Computed values

| Compound | Space group | System | Method | Remark | Result | measured |
|---|---|---|---|---|---|---|
| orthorhombic tridymite (SiO2) | C2221, orthorhombic | -1% uniaxial strain along [100] | GGA-PBEsol | - | length of lattice vector a 4.952 Å; b-axis lattice constant 8.872 Å; unit-cell edge length c 8.295 Å; density 2.190 g/cc; ⟨dNN⟩ 1.615 Å; shortest bond length from Si to its first coordination sphere 1.610 Å | SiO2 (C2221): a = 5.034, b = 8.755, c = 8.212 Å (diffraction, on the paper's own axes); unstrained SiO2 (α-tridymite, C2221): density = 2.26 g/cm³ |
| Hf2SnGeO8 | Cmmm | on the lattice of Hf2TiGeO8 | HSE | - | calculated Eg^dir 4.013 eV | - |
| Hf2SnS4Se2 | P-3m1, trigonal | - | TASK | - | calculated Eg^dir 1.743 eV | - |
| RuNi3Al4 | P4/mmm | - | HSE | - | elastic stiffness constant C33 263.7 GPa; elastic stiffness constant C44 126.1 GPa; Poisson's ratio (Hill) 0.277; longitudinal sound speed in the polycrystalline material 6.915 km s⁻¹; transverse sound velocity vt of the polycrystalline aggregate 3.843 km s⁻¹; ΘD (elastic) 554.8 K | - |
| NbW5Mo2 | P42/mmc, tetragonal | - | PET-OMat-S (machine-learned potential) | - | formation energy per atom -0.03 eV/atom | - |
| Li2RaTiSe4 | I-42m, tetragonal | - | HSE | - | calculated energy gap 2.67 eV | - |
| Al3B2Sb5 | I-4m2, tetragonal | -1.5% biaxial strain in the (001) plane | GGA-PBEsol | doubtful: the gap is so narrow that the bands may be crossed or inverted | calculated Eg^dir 0.128 eV | - |
| C3H12GaN | R3m | - | rVV10 | doubtful | effective mass of electrons 2.17 m₀ | - |
| In3AlN3P | P3m1, trigonal | - | HSEsol | - | calculated energy gap 0.00 eV | - |
| 1T-VTe2 | P-3m1 | +1% uniaxial strain along [0001] | r2SCAN+rVV10 | - | electronic DOS in a window of about ±0.2 eV centered on the Fermi energy 0.719 states/eV per atom; average Fermi velocity 2.443 10⁵ m/s; spin polarization near the Fermi level 73.48 %; maximum site-projected spin moment 1.614 μ_B; strain-induced change in total energy 0.171 meV per atom; uniaxial stress (tension positive) 0.225 GPa | - |
| Zr6FeSb2 | P-62m | - | MACE-MPA-0 (machine-learned potential) | - | bulk modulus K 113 GPa | - |
| HfPdSb | P-62m | - | LAK | - | electronic DOS in a window of about ±0.2 eV centered on the Fermi energy 0.737 states/eV per atom | - |
| Zr2TiV6Mn3 | Immm, orthorhombic | - | r2SCAN+rVV10 | - | electronic DOS in a window of about ±0.4 eV centered on the Fermi energy 0.990 states/eV per atom | - |
| Al3Ga4N4P3 | Imm2 | - | r2SCAN+rVV10 | - | volume per atom 14.5 Å³/atom | - |
| Co2Ag2CuRu | C2/m, monoclinic | - | GGA-PBEsol | - | formation energy per atom 0.43 eV/atom | - |
| hcp Ni | P63/mmc, hexagonal | - | GGA-PBEsol | - | bulk modulus K 227 GPa | Ni (Fm-3m): bulk modulus = 190 GPa (polycrystal, 300 K) |
| Sn2Ge2SeTe3 | Cm | +1.5% shear strain between [010] and [001] | PET-OMAD-S (machine-learned potential) | - | strain-induced change in total energy 0.526 meV per atom; shear stress component 0.411 GPa | - |
| CGa4Br6O | R3m | at 1 GPa | r2SCAN+D4 | - | calculated Eg^dir 2.671 eV | - |
| hexagonal WC | - | -1.2% uniaxial strain along [1-100] | HSE | - | calculated energy gap 0.00 eV | unstrained WC (P-6m2): band gap = 0 eV (a metal, no gap) |
| SrAuBiSe3 | P21/m, monoclinic | - | GGA-PBEsol | - | formation energy per atom -0.80 eV/atom | - |
| CaSb4 | P21/c, monoclinic | - | GGA-PBEsol | - | calculated energy gap 0.18 eV | - |
| Zr2OF5 | I4/mmm | - | PBEsol+U | - | calculated energy gap 0.00 eV | - |
| Ti2ZrMoS8 | P2/m, monoclinic | on the lattice of Ti2ZrMoSe8 | mBEEF | - | electronic DOS in a window of about ±0.4 eV centered on the Fermi energy 0.226 states/eV per atom; spin polarization near the Fermi level 89.11 %; maximum site-projected spin moment 1.809 μ_B | - |
| Co2Pt2Ni3 | C2/m, monoclinic | +1.6% uniaxial strain along [010] | r²SCAN | - | magnetic moment per atom 1.00 μ_B/atom | - |
| Ac2S2Te | P-3m1, trigonal | - | PBEsol+U+SOC | - | calculated energy gap 2.08 eV | - |
| TaW2Pb | Ama2 | - | r²SCAN | - | formation energy per atom 0.55 eV/atom | - |
| C6H2B2F2Se4 | P-1, triclinic | - | HSE06+D3(BJ) | - | volume per atom 15.7 Å³/atom | - |
| SnPt2S3Se3 | P3m1, trigonal | - | HSE06+D3 | - | calculated energy gap 1.16 eV | - |
| Sc2In3BN6 | P3m1, trigonal | - | DFT-LDA | - | calculated energy gap 0.49 eV | - |
| CaPdAs | P-6m2, hexagonal | - | LAK | - | volume per atom 22.0 Å³/atom | - |
| Pd3Se | Cmcm | - | r²SCAN | - | volume per atom 16.7 Å³/atom | - |
| C2H6N10S2 | P-1, triclinic | at 6 GPa | rVV10 | - | volume per atom 8.9 Å³/atom | - |